{"formula": "NiY₄Se₂S", "sg": "No. 10", "xc": "r²SCAN", "absolute value of eQV_zz/h at the sulfur nucleus [MHz]": 1.69, "highest nuclear quadrupole resonance frequency of sulfur [MHz]": 0.929}
{"formula": "Co₇Si", "sg": "No. 225", "xc": "r²SCAN", "remark": "metallic, and in good metals electrons carry most of the heat", "B/G": 2.40, "speed of sound (longitudinal) [km s⁻¹]": 6.14, "shear-wave speed cs [km s⁻¹]": 3.18, "mean sound velocity vm [km s⁻¹]": 3.56, "Debye temperature [K]": 479, "minimal lattice thermal conductivity (k_min) [W m⁻¹ K⁻¹]": 1.4}
{"formula": "Co₂CrV", "sg": "No. 123", "xc": "r2SCAN with spin–orbit coupling", "magnetocrystalline anisotropy constant [MJ/m³]": 0.43, "magnetic anisotropy energy (MAE) [meV per magnetic atom]": 0.042, "anisotropy field [T]": 0.89, "magnetic hardness parameter κ": 0.61, "theoretical (BH)_max [kJ/m³]": 291, "spin-only magnetisation [T]": 1.21}
{"formula": "Mg₂LiCsCl₆", "sg": "No. 15", "xc": "r2SCAN+rVV10", "volume per atom [Å3/atom]": 30.5}
{"formula": "SrCsH₂F", "sg": "No. 123", "xc": "r2SCAN with spin–orbit coupling", "VB spin splitting [meV]": 0.00, "k-linear spin-splitting coefficient of the valence band [eV Å]": 0.00, "spin-splitting energy ΔE (CB) [meV]": 0.00, "linear spin-splitting coefficient of the conduction band [eV Å]": 0.00}
{"formula": "C₃H₉Cl₃GaOP", "sg": "No. 9", "xc": "r2SCAN+rVV10", "shear modulus of elasticity [GPa]": 4.8, "E [GPa]": 12.3, "Poisson ratio": 0.30, "density [g/cm³]": 1.86, "bulk modulus (K) [GPa]": 9.9, "elastic anisotropy (universal index)": 3.0}
{"formula": "Ag₄Ca₃Si₂", "sg": "No. 12", "xc": "r²SCAN", "ΔHf [eV per atom]": -0.32}
{"formula": "Gd2Ti2O5S2", "sg": "I4/mmm", "xc": "HSE", "calculated Eg^dir [eV]": 1.98, "observed": "band gap 1.88 eV (powder, diffuse reflectance edge)"}
{"formula": "In₃RuMgLa", "sg": "No. 51", "xc": "r²SCAN", "interband ε2 at 0.5 eV": 38, "interband ε2 at 0.75 eV": 22, "interband ε2 at 1 eV": 19, "interband ε2 at 1.25 eV": 20, "interband ε2 at 1.5 eV": 25, "interband ε2 at 2 eV": 25}
{"formula": "CdVF6", "sg": "P-1", "xc": "r2SCAN+U", "magnetization M [μB per atom]": 0.12}
{"formula": "Ga₂Ni₄LaCa₂", "sg": "No. 12", "xc": "r²SCAN", "absolute value of eQV_zz/h at the lanthanum nucleus [MHz]": 68.6, "highest nuclear quadrupole resonance frequency of lanthanum [MHz]": 14.6, "Vzz(Ga) [×10²¹ V/m²]": 10.1, "EFG asymmetry parameter η at the Ga site": 0.26, "absolute value of eQV_zz/h at the gallium nucleus [MHz]": 41.6, "highest nuclear quadrupole resonance frequency of gallium [MHz]": 21.0}
{"formula": "Sm(NH₂SO₃)₃·2H₂O", "sg": "No. 2", "xc": "r2SCAN+rVV10", "elastic modulus c44 [GPa]": 17.7, "elastic modulus c55 [GPa]": 22.4, "elastic modulus c66 [GPa]": 12.4, "elastic modulus c14 [GPa]": -6.1, "elastic modulus c15 [GPa]": 4.9, "elastic modulus c16 [GPa]": -2.9}
{"formula": "NdTlS₂", "sg": "No. 166", "xc": "GW (G₀W₀@r2SCAN)", "remark": "4f levels left out", "calculated energy band gap [eV]": 2.74}
{"formula": "Pd₉Hf₂Mg", "sg": "No. 123", "xc": "r²SCAN", "bulk modulus B [GPa]": 170}
{"formula": "Ti₂RbBr₆", "sg": "No. 12", "xc": "r2SCAN with spin–orbit coupling", "μ_orb of Ti (spins ∥ [3 0 4̄]) [μB]": -0.017, "μ_orb of Ti (spins ∥ b) [μB]": -0.019}
{"formula": "CuGe₂SiAs₄", "sg": "No. 42", "xc": "r²SCAN", "volume-normalized absorption cross section of a small nanosphere in water (400–700 nm) [μm²/μm³]": 8.9, "volume-normalized absorption cross section of a small nanosphere in water (700–1350 nm) [μm²/μm³]": 5.8}
{"formula": "Rh₂Ni₇Y₃", "sg": "No. 166", "xc": "r²SCAN", "⟨V_Bader⟩(Y) [Å³]": 14.4, "⟨V_Bader⟩(Ni) [Å³]": 14.4, "⟨V_Bader⟩(Rh) [Å³]": 17.1}
{"formula": "SnIn₂Pd₃Sc₃", "sg": "No. 38", "xc": "r²SCAN", "shear modulus of elasticity [GPa]": 44.0, "E [GPa]": 116, "Poisson ratio": 0.32, "density [g/cm³]": 7.67, "bulk modulus (K) [GPa]": 106, "elastic anisotropy (universal index)": 0.59}
{"formula": "TiNiGe2", "sg": "P4/nmm", "xc": "r²SCAN", "mean Bader charge on titanium atoms [e]": 1.37, "mean Bader charge on nickel atoms [e]": -0.29, "mean Bader charge on germanium atoms [e]": -0.54}
{"formula": "Sn₂BiNaS₄", "sg": "No. 42", "xc": "r²SCAN", "N(EF) with SOC [per eV per atom]": 0.06}
{"formula": "AuMgF₅", "sg": "No. 2", "xc": "r²SCAN", "elastic modulus c11 [GPa]": 139, "elastic modulus c12 [GPa]": 19.5, "elastic modulus c13 [GPa]": 24.7, "elastic modulus c22 [GPa]": 42.5, "elastic modulus c23 [GPa]": 27.7, "elastic modulus c33 [GPa]": 71.4}
{"formula": "Co₂Lu₂O₇", "sg": "No. 88", "xc": "r2SCAN+U", "number of electrons in occupied 5d states per Lu atom": 1.1, "barycentre of the filled part of the Lu 5d band referenced to the valence band edge Ev [eV]": -3.29, "number of electrons in occupied 4f states per Lu atom": 14, "barycentre of the filled part of the Lu 4f band referenced to the valence band edge Ev [eV]": -1.90, "number of electrons in occupied 3d states per Co atom": 6.9, "barycentre of the filled part of the Co 3d band referenced to the valence band edge Ev [eV]": -3.38}
{"formula": "ZnFe₆P₄", "sg": "No. 38", "xc": "r²SCAN", "logarithmic volume derivative of the magnetic moment": 2.69, "bulk modulus (K) [GPa]": 119}
{"formula": "C₈H₁₃CuN₅O₇", "sg": "No. 2", "xc": "r2SCAN+rVV10", "m(Cu) [μB]": 0.70}
{"formula": "In₄RhY", "sg": "No. 63", "xc": "r²SCAN", "interband ε2 at 3 eV": 16, "interband ε2 at 5 eV": 7.8}
{"formula": "Ir₂EuGe₂", "sg": "No. 139", "xc": "r²SCAN", "remark": "metallic, and in good metals electrons carry most of the heat", "B/G": 1.56, "speed of sound (longitudinal) [km s⁻¹]": 4.33, "shear-wave speed cs [km s⁻¹]": 2.55, "mean sound velocity vm [km s⁻¹]": 2.82, "Debye temperature [K]": 319, "minimal lattice thermal conductivity (k_min) [W m⁻¹ K⁻¹]": 0.75}
{"formula": "Sn₂Ba₆P", "sg": "No. 14", "xc": "r²SCAN", "bulk modulus B [GPa]": 16}
{"formula": "SrXe₃F₁₈P₂", "sg": "No. 12", "xc": "r2SCAN+rVV10", "Vzz(Sr) [×10²¹ V/m²]": 2.42, "EFG asymmetry parameter η at the Sr site": 0.26, "absolute value of eQV_zz/h at the strontium nucleus [MHz]": 17.8, "highest nuclear quadrupole resonance frequency of strontium [MHz]": 2.95}
{"formula": "SnPdTm", "sg": "No. 62", "xc": "r²SCAN", "N(EF) with SOC [per eV per atom]": 0.39}
{"formula": "Al₃PtY₃Ge₂", "sg": "No. 189", "xc": "r²SCAN", "mean Bader charge on yttrium atoms [e]": 1.58, "mean Bader charge on platinum atoms [e]": -3.90, "mean Bader charge on aluminum atoms [e]": 1.22, "mean Bader charge on germanium atoms [e]": -2.25}
{"formula": "Mg₂AtBr₃", "sg": "No. 164", "xc": "r2SCAN+rVV10", "shortest Mg–Br distance [angstrom]": 2.69, "shortest Mg–At distance [angstrom]": 2.96}
{"formula": "Zn₄MgCa₂Si₃", "sg": "No. 115", "xc": "r²SCAN", "ΔHf [eV per atom]": -0.33}